TASK gives GaSb3STe5 (#160) (at 2 gigapascals) a density of states within about 0.2 eV of the Fermi level of 0.074 states/eV per atom.
r2SCAN gives dinickel boride (Ni2B) (#140) (at 4.5 gigapascals) a change in volume of -1.561 %.
r2SCAN predicts that Rb2InBiI6 (#148) ((11-20) plane strained biaxially by -3.6%) has a volume of 47 Å³/atom.
r2SCAN+rVV10 gives SnPtO4 (#109) a volume of 11 Å³/atom.
PET-MAD-S 1.6+D3(BJ) (machine-learned potential) predicts that cinnabar-type HgSe (P3221) has an energy of formation of -0.3 eV/atom. In the lab, HgSe (α, F-43m) shows a formation enthalpy of -0.311 eV/atom (298.15 K, third-law evaluation, gas flow vapour pressure).
HSE06 predicts that Ti2CuAl3 (#166) has a net moment of 0.3 μB/atom.
GFN1-xTB (tight binding) predicts that 3R-moly disulfide (#160) (-1% [1-100] uniaxial strain) (remark: doubtful: it relaxed to a cell whose proportions differ from the given one's by over 8%; without LO-TO splitting) has a top optical phonon of 405 cm-1. In experiments on unstrained MoS2 (P63/mmc), the highest zone-centre phonon is 470 cm⁻¹ (300 K, infrared reflectivity).
MACE-MPA-0 (machine-learned potential) predicts that Al4NP2Sb (#115) ((110) plane strained biaxially by +1.6%) has a lowest optical phonon at the zone centre (negative if imaginary) of 70.17 cm⁻¹.
MACE-MPA-0 (machine-learned potential) gives InB3P2As2 (#38) a lowest optical phonon at the zone centre (negative if imaginary) of 69.33 cm⁻¹.
optB88-vdW gives CaPtP (#109) a density of states within about 0.2 eV of the Fermi level of 0.327 states/eV per atom.
r2SCAN gives PbTi2SnO6 (#38) ((001) plane strained biaxially by +2.4%) a lowest optical phonon at the zone centre (negative if imaginary) of 58.62 cm⁻¹, a mean electronic relative permittivity of 6.102 and a long-wavelength refractive index (mean over directions) of 2.470.
r2SCAN+rVV10 predicts that CaFeBiHfO6 (#146) (remark: not the ground state) has a volume of 13 Å³/atom.
PET-OMat-S (machine-learned potential) gives Sc2ZrTiAg8 (#139) a lowest optical phonon at the zone centre (negative if imaginary) of 40.16 cm⁻¹.
r2SCAN gives Zr2PtPd (#65) a density of 10.89 g/cm³, a mean distance to the nearest neighbour of 2.903 Å, a lattice constant a of 5.922 Å, a lattice constant b of 7.190 Å, a lattice constant c of 3.466 Å and a mean distance from the Zr site to its 12 nearest neighbours of 3.006 Å.
HSE06 predicts that Na2Ta2SeS3 (#156) (remark: doubtful: it includes the strain energy of another functional's geometry) has an energy of formation of -1.3 eV/atom.
PBEsol predicts that KAsF4 (C2) (-0.75% biaxial strain in the (001) plane) has a lowest optical phonon at the zone centre (negative if imaginary) of 76.24 cm⁻¹, a mean electronic relative permittivity of 2.240 and a long-wavelength refractive index (mean over directions) of 1.496.
LDA predicts that Ba2HfS2Se2 (#139) (remark: doubtful: it includes the strain energy of another functional's geometry) has an energy of formation of -2.1 eV/atom.
PBEsol+SOC gives TiMnSn2O8 (Immm) a largest spin moment on one atom of 2.712 μB and a largest orbital moment on one atom, in size of 0.027 μB.
BEEF-vdW predicts that Ti2CAs (P63/mmc) has a volume of 13 Å³/atom.
MN15-L gives Cu2SnTe3 (#44) (at 4.5 gigapascals) a density of states within about 0.2 eV of the Fermi level of 0.046 states/eV per atom.
HSE06+BSE gives CIN (#160) a binding energy of the lowest direct exciton of 2.088 eV, an energy of the lowest bright exciton of 3.768 eV and a refractive index at 589 nm with excitons of 1.954.
PBEsol gives Li3In (#225) (at 3 gigapascals) a lowest optical phonon at the zone centre (negative if imaginary) of 233.7 cm⁻¹.
LDA predicts that Bi3FeO (Pm-3m) (on the lattice of Bi3GaO) has a density of states within about 0.2 eV of the Fermi level of 1.583 states/eV per atom, a spin polarisation near the Fermi level of -58.52 % and a largest spin moment on one atom of 2.865 μB.
DD-r2SCANH predicts that RbKNb2O6 (#107) has a theoretical band gap of 3.5 eV.